Computed values

Fr₃CsBrCl₃ (Amm2) was studied in DFT-HSE06, where its onset of the high-absorption region (α ≥ 10/μm) equals 6.454 eV, its R at 589 nm equals 5.204 %, its 589 nm refractive index equals 1.591, its Im(ñ) at 589 nm equals 0.000, its 193 nm refractive index equals 1.915 and its Im(ñ) at 193 nm equals 0.144.
Within MS1, Ge₂ZrSnO₆ (P4/mmm) is found to have an onset of the high-absorption region (α ≥ 10/μm) of 2.856 eV, a R at 589 nm of 26.65 %, a 589 nm refractive index of 3.134, an Im(ñ) at 589 nm of 0.035, a 193 nm refractive index of 1.445 and an Im(ñ) at 193 nm of 1.157.
CaIrO3-type magnesium metagermanate (+2% biaxial strain in the (100) plane, other dimensions held) was studied in DFT-HSE06, where its onset of the high-absorption region (α ≥ 10/μm) equals 5.753 eV, its R at 589 nm equals 9.044 %, its 589 nm refractive index equals 1.860, its Im(ñ) at 589 nm equals 0.000, its 193 nm refractive index equals 2.071 and its Im(ñ) at 193 nm equals 0.224. In experiments on unstrained MgGeO3 (phase not stated), the refractive index is 1.755 (at 589 nm, middle principal value).
cinnabar-type mercury(II) selenide (+2.4% shear strain between [11-20] and [1-100]) was studied in TASK, where its onset of the high-absorption region (α ≥ 10/μm) equals 2.664 eV, its R at 589 nm equals 28.94 %, its 589 nm refractive index equals 3.325, its Im(ñ) at 589 nm equals 0.097, its 193 nm refractive index equals 1.069 and its Im(ñ) at 193 nm equals 1.384. Experiment gives unstrained HgSe (F-43m) a refractive index of 3.46 (at 589 nm).
MgBe₂S₃ (Cc) was studied in LC-ωPBE, where its onset of the high-absorption region (α ≥ 10/μm) equals 10.53 eV, its R at 589 nm equals 8.672 %, its 589 nm refractive index equals 1.835, its Im(ñ) at 589 nm equals 0.000, its 193 nm refractive index equals 2.001 and its Im(ñ) at 193 nm equals 0.000.
SnSi₅N₈ (Pm) (+6.75% shear strain between [010] and [001]) was studied in LAK, where its onset of the high-absorption region (α ≥ 10/μm) equals 5.330 eV, its R at 589 nm equals 11.55 %, its 589 nm refractive index equals 2.030, its Im(ñ) at 589 nm equals 0.000, its 193 nm refractive index equals 2.447 and its Im(ñ) at 193 nm equals 0.355.
SbVO₄ (I4₁/a) was studied in DFT-PBEsol, where its onset of the high-absorption region (α ≥ 10/μm) equals 1.300 eV, its R at 589 nm equals 29.09 %, its 589 nm refractive index equals 3.091, its 193 nm refractive index equals 2.155 and its Im(ñ) at 193 nm equals 2.116.
T-yttrium orthoniobate was studied in DFT-PBEsol, where its onset of the high-absorption region (α ≥ 10/μm) equals 4.269 eV, its R at 589 nm equals 16.90 %, its 589 nm refractive index equals 2.396, its Im(ñ) at 589 nm equals 0.000, its 193 nm refractive index equals 2.607 and its Im(ñ) at 193 nm equals 1.002.
Within DFT-r2SCAN, double perovskite barium magnesium tungstate (Fm-3m) is found to have an onset of the high-absorption region (α ≥ 10/μm) of 3.914 eV, a R at 589 nm of 15.15 %, a 589 nm refractive index of 2.275, an Im(ñ) at 589 nm of 0.000, a 193 nm refractive index of 1.566 and an Im(ñ) at 193 nm of 0.172.
Within TASK, Ga₆As₃P₂Sb (Cm) is found to have an onset of the high-absorption region (α ≥ 10/μm) of 2.050 eV, a R at 589 nm of 36.74 %, a 589 nm refractive index of 4.006, an Im(ñ) at 589 nm of 0.520, a 193 nm refractive index of 1.673 and an Im(ñ) at 193 nm of 2.780.
Within N12-SX, BaZrTiO5 (C2/c) (on the lattice of BaZrGeO5) is found to have an onset of the high-absorption region (α ≥ 10/μm) of 5.923 eV, a R at 589 nm of 10.71 %, a 589 nm refractive index of 1.973, an Im(ñ) at 589 nm of 0.000, a 193 nm refractive index of 2.816 and an Im(ñ) at 193 nm of 0.649.
Within DFT-PBEsol, Sr₄TaSbN₂O₆ (Amm2) is found to have an onset of the high-absorption region (α ≥ 10/μm) of 4.098 eV, a R at 589 nm of 16.27 %, a 589 nm refractive index of 2.352, an Im(ñ) at 589 nm of 0.000, a 193 nm refractive index of 2.001 and an Im(ñ) at 193 nm of 1.009.
Within DFT-HSE06, Cs2Cu2ZrTe4 (C222) is found to have an onset of the high-absorption region (α ≥ 10/μm) of 2.607 eV, a R at 589 nm of 23.57 %, a 589 nm refractive index of 2.887, an Im(ñ) at 589 nm of 0.023, a 193 nm refractive index of 1.944 and an Im(ñ) at 193 nm of 1.536.
Within DFT-HSE06, magnesium boronitride (P4/mmm) (-1% biaxial strain in the (001) plane) is found to have an onset of the high-absorption region (α ≥ 10/μm) of 4.648 eV, a R at 589 nm of 12.57 %, a 589 nm refractive index of 2.097, an Im(ñ) at 589 nm of 0.053, a 193 nm refractive index of 2.248 and an Im(ñ) at 193 nm of 0.496.
Within DFT-PBEsol, CuNbO₃ (R-3) is found to have an onset of the high-absorption region (α ≥ 10/μm) of 1.355 eV, a R at 589 nm of 42.20 %, a 589 nm refractive index of 3.166, an Im(ñ) at 589 nm of 2.134, a 193 nm refractive index of 1.952 and an Im(ñ) at 193 nm of 1.118.
Within MN15, orthorhombic MgSiN2 (Pna21) (at 6 GPa) is found to have an onset of the high-absorption region (α ≥ 10/μm) of 8.556 eV, a R at 589 nm of 9.025 %, a 589 nm refractive index of 1.859, an Im(ñ) at 589 nm of 0.000, a 193 nm refractive index of 2.083 and an Im(ñ) at 193 nm of 0.000.
ditantalum pentoxide (C2/m) (at 3 GPa) was studied in DFT-HSE06, where its onset of the high-absorption region (α ≥ 10/μm) equals 4.670 eV, its R at 589 nm equals 12.84 %, its 589 nm refractive index equals 2.117, its Im(ñ) at 589 nm equals 0.000, its 193 nm refractive index equals 2.315 and its Im(ñ) at 193 nm equals 0.889. In the lab, Ta2O5 (phase not stated) at ambient pressure shows a refractive index of 2.27 (at 488 nm).
HF₃ (P2₁/m) was studied in HSE06+D3(BJ), where its onset of the high-absorption region (α ≥ 10/μm) equals 6.186 eV, its R at 589 nm equals 2.146 %, its 589 nm refractive index equals 1.343, its Im(ñ) at 589 nm equals 0.000, its 193 nm refractive index equals 1.585 and its Im(ñ) at 193 nm equals 0.326.
Within DFT-HSE06, body-centered cubic trisilver phosphate (+1.5% biaxial strain in the (001) plane) is found to have an onset of the high-absorption region (α ≥ 10/μm) of 5.128 eV, a R at 589 nm of 8.621 %, a 589 nm refractive index of 1.831, an Im(ñ) at 589 nm of 0.009, a 193 nm refractive index of 2.154 and an Im(ñ) at 193 nm of 0.463. As measured, unstrained Ag3PO4 (P-43n) has a refractive index of 1.975 (powder, at 589 nm, grain immersion in index oils).
K₂CuAgHf₂O₆ (Amm2) was studied in DFT-HSE06, where its onset of the high-absorption region (α ≥ 10/μm) equals 4.397 eV, its R at 589 nm equals 10.77 %, its 589 nm refractive index equals 1.977, its Im(ñ) at 589 nm equals 0.000, its 193 nm refractive index equals 2.094 and its Im(ñ) at 193 nm equals 0.683.
Within PBEsol0, In3GaAl2As5P (Cm) is found to have an onset of the high-absorption region (α ≥ 10/μm) of 2.899 eV, a R at 589 nm of 30.18 %, a 589 nm refractive index of 3.412, an Im(ñ) at 589 nm of 0.284, a 193 nm refractive index of 1.962 and an Im(ñ) at 193 nm of 2.533.
Ti₃Si₄C₇ (R3m) (at 1.5 GPa) was studied in DFT-HSE06, where its onset of the high-absorption region (α ≥ 10/μm) equals 2.000 eV, its R at 589 nm equals 36.46 %, its 589 nm refractive index equals 3.895, its Im(ñ) at 589 nm equals 0.747, its 193 nm refractive index equals 2.199 and its Im(ñ) at 193 nm equals 1.584.
SrBi2O6 (P-31m) (+3% uniaxial strain along [11-20], other dimensions held) was studied in DFT-HSE06, where its onset of the high-absorption region (α ≥ 10/μm) equals 3.239 eV, its R at 589 nm equals 13.09 %, its 589 nm refractive index equals 2.134, its Im(ñ) at 589 nm equals 0.000, its 193 nm refractive index equals 1.893 and its Im(ñ) at 193 nm equals 0.499.
BaZn2As2 (P-3m1) (+2% biaxial strain in the (0001) plane) was studied in TPSSh, where its onset of the high-absorption region (α ≥ 10/μm) equals 1.938 eV, its R at 589 nm equals 39.54 %, its 589 nm refractive index equals 4.256, its Im(ñ) at 589 nm equals 0.729, its 193 nm refractive index equals 1.406 and its Im(ñ) at 193 nm equals 2.377.